First-principles data

Calculations on M'-TaYO4 with r2SCAN+rVV10 yield a calculated band gap of 4.61 eV. When it is measured, the optical gap is 5.1 eV (at an unstated temperature, from absorption and luminescence, on a powder).
Calculations on hexagonal La2O3 (#164) (+0.8% biaxial strain in the (10-10) plane) with DD-r2SCANH yield a calculated band gap of 5.97 eV. When unstrained La2O3 (P-3m1) is measured, the band gap is 6.0 eV (approximate).
With LMBJ, we obtain for AlGa3N4 (#38) (+1.5% uniaxial strain along [001]) a calculated band gap of 3.29 eV. When Al0.25Ga0.75N (alloy) is measured, the optical gap is 4.2 eV (film, nanostructure, 10 K, approximate absorption edge, waveguide layer in GaN quantum dot heterostructure, photoluminescence excitation).
Calculations on GeSiCSn (#9) (at 5 GPa) with mBJ yield a calculated band gap of 0.45 eV.
Calculations on Al6NiFe2Mn3 (#65) with hybrid DFT (HSE06) (remark: doubtful: it relaxed to a cell whose proportions differ from the given one's by over 8%) yield a calculated band gap of 0.00 eV.
Calculations on ZB InP (+3.6% shear strain between [110] and [001]) with DD-RSH-CAM yield a calculated band gap of 1.21 eV. When unstrained InP (cubic (-43m), F-43m) is measured, the band gap is 1.35 eV.
With HISS+SOC, we obtain for ScInAu2O6 (P2/m) a calculated band gap of 2.83 eV.
With DD-r2SCANH, we obtain for AlNbO4 (P21212) a calculated band gap of 4.41 eV.
Calculations on NiSnO3 (R-3) (-0.75% uniaxial strain along [11-20]) with hybrid DFT (HSE06) yield a calculated band gap of 3.37 eV.
With MN12-SX, we obtain for AgNi4Zr (#216) (+2.4% biaxial strain in the (001) plane) a calculated band gap of 0.00 eV.
Calculations on CdPbSSe (#156) with HSEsol yield a calculated band gap of 1.91 eV.
With hybrid DFT (HSE06), we obtain for AlGa3P2As2 (#160) (+3% biaxial strain in the (11-20) plane) a calculated band gap of 1.49 eV.